First-principles data

compound  space group  system  method  remark  result  experimental value
Ag2Nb(S2)(P2S6)  Pnma  -  r2SCANh  -  average volume per atom 21.6 Å^3/atom  volume = 20.92 Å³/atom (diffraction)
beta-UO3  -  -  revPBE  it relaxed far from the starting structure  ΔH_f -2.86 eV/atom  formation enthalpy = -1220 kJ/mol (β)
Heusler Ni2NbGa  -  on the r2SCAN structure  RPA  -  energy of cohesion 4.91 eV/atom  -
triclinic Ba1 O7 P2 Zn1  P-1  -  r2SCAN  -  ε_∞ 2.84  -